{"formula": "Mg4STeSe2", "sg": "Amm2", "xc": "SevenNet-l3i5 (machine-learned potential)", "Hill shear modulus [GPa]": 18.38, "aggregate Young's modulus Y (VRH) [GPa]": 48.20, "maximum zone-centre phonon frequency ω_max of the modelled cell [cm^-1]": 303.9, "mixing energy relative to Mg₄STe₃ and Mg₄SSe₃ in the Amm2 structure [meV/atom]": 13.34, "Poisson's ratio (Voigt–Reuss–Hill average)": 0.311, "longitudinal sound velocity vl (polycrystalline) [km s⁻¹]": 4.640}
{"formula": "LiCa2NS", "sg": "P4/mmm", "xc": "PET-OMat-S (machine-learned potential)", "Hill shear modulus [GPa]": 52.71, "aggregate Young's modulus Y (VRH) [GPa]": 123.8, "stiffness matrix element C11 [GPa]": 151.1, "stiffness matrix element C12 [GPa]": 32.80, "stiffness matrix element C13 [GPa]": 8.06, "stiffness matrix element C33 [GPa]": 170.3}
{"formula": "Sr₃Ag₂Cu₂P₄", "sg": "P3̄m1", "xc": "PET-OMat-S (machine-learned potential)", "Hill shear modulus [GPa]": 25.83, "aggregate Young's modulus Y (VRH) [GPa]": 67.77, "stiffness matrix element C11 [GPa]": 112.2, "stiffness matrix element C12 [GPa]": 52.43, "stiffness matrix element C13 [GPa]": 31.10, "stiffness matrix element C33 [GPa]": 93.82}
{"formula": "Lu₂PdAl₆", "sg": "P3̄m1", "xc": "PET-MAD-S 1.6 (machine-learned potential)", "Hill shear modulus [GPa]": 46.78, "aggregate Young's modulus Y (VRH) [GPa]": 119.6, "stiffness matrix element C11 [GPa]": 160.3, "stiffness matrix element C12 [GPa]": 45.35, "stiffness matrix element C13 [GPa]": 61.08, "stiffness matrix element C33 [GPa]": 154.6}
{"formula": "MgSc₂Te₄", "sg": "R3̄m", "xc": "PET-MAD-S 1.6+D3(BJ) (machine-learned potential)", "Hill shear modulus [GPa]": 19.90, "aggregate Young's modulus Y (VRH) [GPa]": 49.46, "stiffness matrix element C11 [GPa]": 76.25, "stiffness matrix element C12 [GPa]": 17.79, "stiffness matrix element C13 [GPa]": 15.84, "stiffness matrix element C33 [GPa]": 45.49}
{"formula": "PbGe7", "sg": "Pmm2", "xc": "PET-OMat-S (machine-learned potential)", "Hill shear modulus [GPa]": 31.53, "aggregate Young's modulus Y (VRH) [GPa]": 78.05, "Poisson's ratio (Voigt–Reuss–Hill average)": 0.238, "longitudinal sound velocity vl (polycrystalline) [km s⁻¹]": 4.017, "shear sound speed (polycrystalline) [km s⁻¹]": 2.356, "ΘD (elastic) [K]": 262.0}
{"formula": "ZrSi2C3", "sg": "Imm2", "xc": "PET-MAD-S 1.6 (machine-learned potential)", "Hill shear modulus [GPa]": 69.04, "aggregate Young's modulus Y (VRH) [GPa]": 183.9, "Poisson's ratio (Voigt–Reuss–Hill average)": 0.331, "longitudinal sound velocity vl (polycrystalline) [km s⁻¹]": 8.070, "shear sound speed (polycrystalline) [km s⁻¹]": 4.052, "ΘD (elastic) [K]": 589.8}
{"formula": "NbRuPtPd", "sg": "Pmmm", "xc": "PET-MAD-S 1.6 (machine-learned potential)", "Hill shear modulus [GPa]": 114.2, "aggregate Young's modulus Y (VRH) [GPa]": 291.0, "Poisson's ratio (Voigt–Reuss–Hill average)": 0.274, "longitudinal sound velocity vl (polycrystalline) [km s⁻¹]": 5.185, "shear sound speed (polycrystalline) [km s⁻¹]": 2.891, "ΘD (elastic) [K]": 388.1}
{"formula": "Sc2SSe2", "sg": "Immm", "xc": "GGA-PBEsol", "Hill shear modulus [GPa]": 36.10, "aggregate Young's modulus Y (VRH) [GPa]": 88.66, "Poisson's ratio (Voigt–Reuss–Hill average)": 0.228, "longitudinal sound velocity vl (polycrystalline) [km s⁻¹]": 4.957, "shear sound speed (polycrystalline) [km s⁻¹]": 2.942}
{"formula": "Fe2RuAl3", "sg": "P4/mmm", "xc": "SevenNet-l3i5 (machine-learned potential)", "Hill shear modulus [GPa]": 92.71, "aggregate Young's modulus Y (VRH) [GPa]": 238.5, "stiffness matrix element C11 [GPa]": 273.8, "stiffness matrix element C12 [GPa]": 134.3, "stiffness matrix element C13 [GPa]": 134.9, "stiffness matrix element C33 [GPa]": 321.6}
{"formula": "IrPd₂Al₄", "sg": "Cmmm", "xc": "PET-OMat-S (machine-learned potential)", "Hill shear modulus [GPa]": 65.00, "aggregate Young's modulus Y (VRH) [GPa]": 169.5, "Poisson's ratio (Voigt–Reuss–Hill average)": 0.304, "longitudinal sound velocity vl (polycrystalline) [km s⁻¹]": 5.437, "shear sound speed (polycrystalline) [km s⁻¹]": 2.885, "ΘD (elastic) [K]": 384.3}
{"formula": "Cs₂ZrBr₅Cl", "sg": "Cm", "xc": "GGA-PBEsol", "Hill shear modulus [GPa]": 5.37, "aggregate Young's modulus Y (VRH) [GPa]": 13.92, "maximum zone-centre phonon frequency ω_max of the modelled cell [cm^-1]": 293.8, "mixing energy relative to Cs₂ZrCl₆ and Cs₂ZrBr₆ in the P3̄m1 structure [meV/atom]": 1.909, "Poisson's ratio (Voigt–Reuss–Hill average)": 0.296, "longitudinal sound velocity vl (polycrystalline) [km s⁻¹]": 2.078}
{"formula": "ordered Ba₀.₅Sr₀.₅Te", "sg": "R3m", "xc": "PET-MAD-S 1.6 (machine-learned potential)", "Hill shear modulus [GPa]": 17.39, "aggregate Young's modulus Y (VRH) [GPa]": 44.27, "stiffness matrix element C11 [GPa]": 50.19, "stiffness matrix element C12 [GPa]": 21.51, "stiffness matrix element C13 [GPa]": 20.92, "stiffness matrix element C33 [GPa]": 66.84}
{"formula": "LuZrZnCd", "sg": "I4/mmm", "xc": "PET-MAD-S 1.6 (machine-learned potential)", "Hill shear modulus [GPa]": 24.10, "aggregate Young's modulus Y (VRH) [GPa]": 65.44, "stiffness matrix element C11 [GPa]": 119.6, "stiffness matrix element C12 [GPa]": 35.99, "stiffness matrix element C13 [GPa]": 72.55, "stiffness matrix element C33 [GPa]": 89.43}
{"formula": "LiMg₂Ir₃Ni₃Ga₃", "sg": "Imm2", "xc": "PET-OMat-S (machine-learned potential)", "Hill shear modulus [GPa]": 57.11, "aggregate Young's modulus Y (VRH) [GPa]": 152.2, "maximum zone-centre phonon frequency ω_max of the modelled cell [cm^-1]": 451.4, "mixing energy relative to MgIrNiGa and LiIrNiGa in the F4̄3m structure [meV/atom]": -2.996, "Poisson's ratio (Voigt–Reuss–Hill average)": 0.333, "longitudinal sound velocity vl (polycrystalline) [km s⁻¹]": 4.646}
{"formula": "Al₂NP", "sg": "R3m", "xc": "PET-OMat-S (machine-learned potential)", "Hill shear modulus [GPa]": 49.31, "aggregate Young's modulus Y (VRH) [GPa]": 128.5, "stiffness matrix element C11 [GPa]": 161.8, "stiffness matrix element C12 [GPa]": 66.55, "stiffness matrix element C13 [GPa]": 70.19, "stiffness matrix element C33 [GPa]": 262.6}
{"formula": "face-centered cubic platinum", "measured": "shear modulus 61 GPa (fcc, commercial purity), Young's modulus 171 GPa (298 K, commercially pure), C11 346 GPa (single crystal), C12 250.7 GPa (single crystal, 300 K), C44 77 GPa (fcc), Poisson's ratio 0.39 (298 K)", "xc": "PET-OMAD-S (machine-learned potential)", "Hill shear modulus [GPa]": 39.66, "aggregate Young's modulus Y (VRH) [GPa]": 113.3, "stiffness matrix element C11 [GPa]": 296.9, "stiffness matrix element C12 [GPa]": 246.9, "stiffness matrix element C44 [GPa]": 54.09, "Poisson's ratio (Voigt–Reuss–Hill average)": 0.428}
{"formula": "Ba₂P", "sg": "I4₁/amd", "xc": "MACE-MPA-0 (machine-learned potential)", "Hill shear modulus [GPa]": 8.85, "aggregate Young's modulus Y (VRH) [GPa]": 23.01, "stiffness matrix element C11 [GPa]": 48.77, "stiffness matrix element C12 [GPa]": 8.13, "stiffness matrix element C13 [GPa]": 9.51, "stiffness matrix element C33 [GPa]": 26.51}
{"formula": "BaMg₄Ga₂Al", "sg": "P4/mmm", "xc": "PET-OMAD-S (machine-learned potential)", "Hill shear modulus [GPa]": 22.85, "aggregate Young's modulus Y (VRH) [GPa]": 56.85, "stiffness matrix element C11 [GPa]": 66.68, "stiffness matrix element C12 [GPa]": 19.36, "stiffness matrix element C13 [GPa]": 24.83, "stiffness matrix element C33 [GPa]": 61.60}
{"formula": "ZrTi2B6", "sg": "R-3m", "xc": "GGA-PBEsol", "Hill shear modulus [GPa]": 253.1, "aggregate Young's modulus Y (VRH) [GPa]": 571.6, "stiffness matrix element C11 [GPa]": 630.8, "stiffness matrix element C12 [GPa]": 67.92, "stiffness matrix element C13 [GPa]": 118.4, "stiffness matrix element C33 [GPa]": 455.4}
{"formula": "ordered AlP₀.₄Sb₀.₆", "sg": "Imm2", "xc": "PET-MAD-S 1.6 (machine-learned potential)", "Hill shear modulus [GPa]": 34.54, "aggregate Young's modulus Y (VRH) [GPa]": 87.01, "Poisson's ratio (Voigt–Reuss–Hill average)": 0.260, "Vickers hardness HV from an empirical formula [GPa]": 5.215, "longitudinal sound velocity vl (polycrystalline) [km s⁻¹]": 5.395, "shear sound speed (polycrystalline) [km s⁻¹]": 3.074}
{"formula": "Ba3HfZrTiO9", "sg": "P3m1", "xc": "GGA-PBEsol", "Hill shear modulus [GPa]": 104.5, "aggregate Young's modulus Y (VRH) [GPa]": 260.3, "maximum zone-centre phonon frequency ω_max of the modelled cell [cm^-1]": 787.1, "Poisson's ratio (Voigt–Reuss–Hill average)": 0.245, "longitudinal sound velocity vl (polycrystalline) [km s⁻¹]": 6.641, "shear sound speed (polycrystalline) [km s⁻¹]": 3.860}
{"formula": "rock-salt RbH", "sg": "Fm-3m", "xc": "GGA-PBEsol", "Hill shear modulus [GPa]": 9.13, "aggregate Young's modulus Y (VRH) [GPa]": 22.02, "stiffness matrix element C11 [GPa]": 28.37, "stiffness matrix element C12 [GPa]": 4.57, "stiffness matrix element C44 [GPa]": 7.64, "maximum zone-centre phonon frequency ω_max of the modelled cell [cm^-1]": 579.1}
{"formula": "ordered Na₀.₅Li₀.₅H", "sg": "P4/mmm", "xc": "GGA-PBEsol", "Hill shear modulus [GPa]": 27.15, "aggregate Young's modulus Y (VRH) [GPa]": 62.06, "maximum zone-centre phonon frequency ω_max of the modelled cell [cm^-1]": 1009, "mixing energy relative to LiH and NaH in the Fm3̄m structure [meV/atom]": 66.07, "Poisson's ratio (Voigt–Reuss–Hill average)": 0.143, "longitudinal sound velocity vl (polycrystalline) [km s⁻¹]": 7.395}
{"formula": "Ga5P4Sb", "sg": "Imm2", "xc": "PET-MAD-S 1.6 (machine-learned potential)", "Hill shear modulus [GPa]": 44.89, "aggregate Young's modulus Y (VRH) [GPa]": 111.2, "Poisson's ratio (Voigt–Reuss–Hill average)": 0.239, "Vickers hardness HV from an empirical formula [GPa]": 6.778, "longitudinal sound velocity vl (polycrystalline) [km s⁻¹]": 5.366, "shear sound speed (polycrystalline) [km s⁻¹]": 3.142}
{"formula": "Zr₃Ti₃Ga₂P", "sg": "P6̄2m", "xc": "PET-OMat-S (machine-learned potential)", "Hill shear modulus [GPa]": 68.47, "aggregate Young's modulus Y (VRH) [GPa]": 172.6, "stiffness matrix element C11 [GPa]": 207.8, "stiffness matrix element C12 [GPa]": 66.82, "stiffness matrix element C13 [GPa]": 91.45, "stiffness matrix element C33 [GPa]": 166.9}
{"formula": "ScIr₂In", "sg": "Fm3̄m", "xc": "r2SCAN meta-GGA", "remark": "doubtful: differences from other cells or methods may come from unequal k-meshes, smearings or other settings", "Hill shear modulus [GPa]": 73.74, "aggregate Young's modulus Y (VRH) [GPa]": 196.2, "stiffness matrix element C11 [GPa]": 243.1, "stiffness matrix element C12 [GPa]": 168.2}
{"formula": "Y2CoGe3", "sg": "Cm", "xc": "PET-OMat-S (machine-learned potential)", "Hill shear modulus [GPa]": 41.60, "aggregate Young's modulus Y (VRH) [GPa]": 107.3, "Poisson's ratio (Voigt–Reuss–Hill average)": 0.289, "longitudinal sound velocity vl (polycrystalline) [km s⁻¹]": 4.642, "shear sound speed (polycrystalline) [km s⁻¹]": 2.528, "ΘD (elastic) [K]": 312.8}
{"formula": "AgAuAl₂O₄", "sg": "P6̄m2", "xc": "PET-MAD-S 1.6 (machine-learned potential)", "Hill shear modulus [GPa]": 67.44, "aggregate Young's modulus Y (VRH) [GPa]": 178.5, "stiffness matrix element C11 [GPa]": 301.1, "stiffness matrix element C12 [GPa]": 90.96, "stiffness matrix element C13 [GPa]": 71.18, "stiffness matrix element C33 [GPa]": 464.1}
{"formula": "Cs₃Rb₂AgSb₂", "sg": "R3̄m", "xc": "SevenNet-0+D3(BJ) (machine-learned potential)", "Hill shear modulus [GPa]": 6.87, "aggregate Young's modulus Y (VRH) [GPa]": 17.90, "stiffness matrix element C11 [GPa]": 25.38, "stiffness matrix element C12 [GPa]": 10.94, "stiffness matrix element C13 [GPa]": 7.80, "stiffness matrix element C33 [GPa]": 32.11}
{"formula": "KScIn2Br6", "sg": "R3", "xc": "PET-OMat-S (machine-learned potential)", "Hill shear modulus [GPa]": 3.11, "aggregate Young's modulus Y (VRH) [GPa]": 8.58, "stiffness matrix element C11 [GPa]": 18.49, "stiffness matrix element C12 [GPa]": 13.91, "stiffness matrix element C13 [GPa]": 8.96, "stiffness matrix element C33 [GPa]": 11.82}
{"formula": "BaSeWO₆", "sg": "P3", "xc": "PET-OMAD-S+D3(BJ) (machine-learned potential)", "Hill shear modulus [GPa]": 21.87, "aggregate Young's modulus Y (VRH) [GPa]": 57.28, "stiffness matrix element C11 [GPa]": 107.3, "stiffness matrix element C12 [GPa]": 62.97, "stiffness matrix element C13 [GPa]": 36.11, "stiffness matrix element C33 [GPa]": 42.29}